Q: What does PET-OMAD-S (machine-learned potential) give for TaMoGeSi3 in Amm2 (+1.5% (001) biaxial strain)?
A: The energy relative to the unstrained structure is 7.205 meV/atom and the mean in-plane normal stress in the tension-positive convention is 5.305 GPa.

Task: estimate the HSE06@PBE result for ordered Ge0.1Si0.9 in Cm (under uniaxial strain of +2% in the [010] direction, other dimensions fixed).
Answer: calculated band gap 0.98 eV

Task: estimate the DFT (LDA) result for SnGeSe4 in P2/m (+1.5% biaxial strain in the (100) plane).
Answer: volume 22.8 Å^3/atom

Task: estimate the DFT (r2SCAN) result for Ag4Cr3AlO8 in C2/m.
Answer: calculated band gap on the k-point mesh, which may exceed the true gap (0 if below 0.1 eV) 0.82 eV

Task: estimate the PET-OMat-S (machine-learned potential) result for cubic perovskite SrTiO3 (remark: without LO-TO splitting).
Answer: top zone-centre optical mode 509 1/cm
In the lab, SrTiO3 (Pm-3m) shows a highest zone-centre phonon of 544 cm⁻¹ (cubic perovskite, single crystal, 300 K, infrared ellipsometry).

Q: What does PET-OMAD-S (machine-learned potential) give for ordered Ge0.75Si0.25 in P3m1 (uniaxially strained by -1.2% along [1-100])?
A: The volume is 21.8 Å^3/atom.

Task: estimate the HSE06@PBE result for Rb3Cl2Br in P-6m2 (uniaxially strained by +1.2% along [0001]).
Answer: calculated lowest direct band-gap energy E_dir 5.296 eV

Task: estimate the DFT-PBE result for Ru5Rh in Pmm2 (uniaxially strained by +1.5% along [100]).
Answer: volume 13.9 Å^3/atom

Q: What does PET-OMat-S (machine-learned potential) give for Fe3Co3Ga2C in P4mm (+1% (001) biaxial strain)?
A: The volume is 11.2 Å^3/atom.

Task: estimate the DFT-PBE result for CrMnSTe in P3m1 (remark: doubtful: it includes the strain energy of another functional's geometry).
Answer: formation energy -0.28 eV/atom

Task: estimate the DFT-PBE result for A15 V3Ga in Pm-3n (at p = 4 GPa).
Answer: DOS at E_F 2.114 states/eV per atom

Q: What does DFT-PBEsol give for MgCdZn2O4 in Ima2?
A: The volume is 13.5 Å^3/atom.

Task: estimate the DFT (LDA) result for fcc Ni.
Answer: volume 10.0 Å^3/atom
Measurements on it find a volume of 10.94 Å³/atom (293 K, diffraction).

Task: estimate the DFT (r2SCAN) result for ordered Sn0.4Si0.6 in Cm (remark: doubtful: it includes the strain energy of another functional's geometry).
Answer: formation energy 0.13 eV/atom

Q: What does DFT-PBEsol give for SnGeSi in P3m1?
A: The lattice parameter a is 4.142 Å, the lattice parameter c is 20.55 Å, the density ρ is 4.773 g cm⁻³ and the mean nearest-neighbour (NN) spacing is 2.487 Å.

Task: estimate the DFT-PBEsol result for InGaNAs in P3m1.
Answer: lattice parameter a 3.713 Å, lattice parameter c 12.66 Å, density ρ 6.010 g cm⁻³ and mean nearest-neighbour (NN) spacing 2.191 Å